Simulation summary

formula  space group  system  method  remark  result  observed
(010)-oriented orthorhombic CrAs surface  -  5.4 Å thick  PBE  -  near-Fermi-level density of states (DOS, window half-width ≈ 0.4 eV) 0.663 states/eV per atom; spin polarization near EF 40.68 %; largest on-site spin moment 2.861 μ_B  -
TlBiTe2  R-3m, No. 166  -  WC  doubtful: it includes the strain energy of another functional's geometry  formation energy -0.24 eV atom⁻¹  -
Sn2Si3Ge3C2  P3m1, No. 156  -  PBEsol  -  near-Fermi-level density of states (DOS, window half-width ≈ 0.4 eV) 0.202 states/eV per atom  -
(110)-oriented V2CrFe surface  P4/mmm, No. 123  6.0 Å thick  PBEsol  doubtful  γ_surf 3.28 J/m^2  -
Sc2Co  I4/mcm  (101) surface, 10.5 Å film  r2SCAN  doubtful: it includes the strain energy of another functional's geometry  γ_surf 1.44 J/m^2  -
ZrTiPt2Te8  P2/m, No. 10  Bi_Te (site 2 of 4), doped with 12.5% bismuth  rSCAN  -  near-Fermi-level density of states (DOS, window half-width ≈ 0.4 eV) 0.454 states/eV per atom  -
(10-10)-oriented Mg2SnS3 surface  P-3m1, No. 164  13.1 Å thick  WC  -  IP 4.17 eV  -
(110)-oriented TaMn2Al surface  Fm-3m, No. 225  6.3 Å thick  PBEsol  -  mean NN distance 2.540 angstrom; slab thickness between the outermost nuclei 4.360 angstrom; minimum nearest-neighbour distance 2.529 angstrom  -
(110)-oriented chalcopyrite CuInSe2 surface  I-42d, No. 122  8.3 Å thick  HSE06  -  IP 5.71 eV  CuInSe2 (I-42d): ionisation energy = 5.65 eV (single crystal, (011) face, photoelectron spectroscopy)
TaTi3Si4  Pmmm, No. 47  W_Ta, substituted fraction x = 1/4  LDA  -  near-Fermi-level density of states (DOS, window half-width ≈ 0.4 eV) 0.595 states/eV per atom  -
AlSb  P3m1, No. 156  V_Al (q = 0), +0.8% biaxial (0001) strain, 36-atom supercell, Al-rich conditions  PET-OMat-S (machine-learned potential)  -  defect formation enthalpy ΔHf 2.48 eV  -
Cs6Cl5Br  Cmmm  neutral Cl vacancy (site 2 of 3), 24-atom cell, from the pure elements  PET-OMat-S (machine-learned potential)  -  defect formation enthalpy ΔHf 4.53 eV  -
PbCdSnTe3  P3m1  -  LDA  -  near-Fermi-level density of states (DOS, window half-width ≈ 0.4 eV) 0.236 states/eV per atom  -
ordered GaP0.75As0.25  Cm, No. 8  -  PET-OMat-S (machine-learned potential)  -  V/N 21.6 Å³/atom  -
Ti2N2ClBr  Pmm2, No. 25  ultrathin sheet, 2-layer stack  LDA  -  cleaving energy 0.17 J/m^2  -
(100)-oriented GaNbO4 surface  C2/m, No. 12  17.9 Å thick  MACE-MPA-0+D3(BJ) (machine-learned potential)  -  γ_surf 1.38 J/m^2  -
Hg3Zn2CdS3Se3  P31m, No. 157  V_S (q = 0) (next to 1 Cd and 3 Hg), relative to the pure elements, supercell of 36 atoms  r2SCAN+SOC  doubtful: it includes the strain energy of another functional's geometry  defect formation enthalpy ΔHf 1.88 eV  -
(001)-oriented rock-salt ZrN surface  Fm-3m, No. 225  18.2 Å thick  LDA  -  theoretical electronic band gap 0.00 eV  bulk ZrN (Fm-3m): band gap = 0 eV (a metal, no gap)
(010)-oriented Li3Zn2SbO6 surface  C2/m, No. 12  13.4 Å thick  PBEsol  -  E_vac − E_CBM 3.09 eV  -
alpha-TiBr3  -  ultrathin sheet, 2-layer stack  PBE+D3(BJ)  -  near-Fermi-level density of states (DOS, window half-width ≈ 0.2 eV) 0.731 states/eV per atom; spin polarization near EF 99.99 %; largest on-site spin moment 0.757 μ_B  -
In3NAs2  Imm2  (100) surface, 6.0 Å film  PBEsol  -  IP 5.02 eV  -
NiPtAs4  P21/c, No. 14  -  PBEsol  -  near-Fermi-level density of states (DOS, window half-width ≈ 0.4 eV) 0.197 states/eV per atom; arithmetic mean of the Voigt and Reuss shear moduli 78.36 GPa; Young's modulus (Voigt–Reuss–Hill average) 198.6 GPa; enthalpy of mixing ΔH_mix from the Pa-3 end members PtAs2 and NiAs2 16.07 meV atom⁻¹; isotropic Poisson ratio (VRH) 0.267; longitudinal wave speed cL in a polycrystal 5.185 km/s  -
Ni3RuSi8  Pm-3m, No. 221  V_Si (q = 0), 24-atom supercell  PBEsol  -  average outward displacement of the defect's nearest neighbors -0.006 angstrom; maximum host-atom displacement 0.046 angstrom  -
TiNbC2  R-3m  (10-10) surface, 3.6 Å film  PBE  doubtful: it includes the strain energy of another functional's geometry  γ_surf 2.78 J/m^2  -
ordered CdSe0.2Te0.8  R3m, No. 160  Sb_Te (site 1 of 4), doped with 25% antimony  PBEsol  -  length of lattice vector a 4.473 angstrom; unit cell dimension c 56.88 angstrom; mean dopant–neighbour distance over the 4 closest atoms 2.814 angstrom; relative change in volume per atom -0.749 %  -
ordered Ge0.5Si0.5C  I-42d, No. 122  -  HSE06@PBE  -  theoretical direct band gap 2.389 eV  -
LaNi2Ge2  Fmmm, No. 69  -  revPBE  doubtful  near-Fermi-level density of states (DOS, window half-width ≈ 0.4 eV) 0.743 states/eV per atom  -
tetragonal LaC2  I4/mmm  neutral La vacancy, 24-atom cell  PBEsol  -  near-Fermi-level density of states (DOS, window half-width ≈ 0.4 eV) 0.260 states/eV per atom  -
Ni2AuBi  Fm-3m  (110) surface, 6.7 Å film  PBEsol  doubtful  near-Fermi-level density of states (DOS, window half-width ≈ 0.2 eV) 0.631 states/eV per atom  -
HfTiSSe3  Pm, No. 6  ultrathin sheet, 2-layer stack  PBE  doubtful  near-Fermi-level density of states (DOS, window half-width ≈ 0.2 eV) 0.139 states/eV per atom  -
Ga5Al2As7  Cm  Ge substituting for Ga (site 2 of 5), 1 in 15  PBE+rVV10L  -  theoretical largest eigenvalue gap in the neighborhood of the Fermi level 0.266 eV; theoretical E_gap (HOMO-LUMO) 0.000 eV  -
(100)-oriented Sr4Bi2O surface  I4/mmm, No. 139  10.1 Å thick  PBEsol  -  IP 2.24 eV  -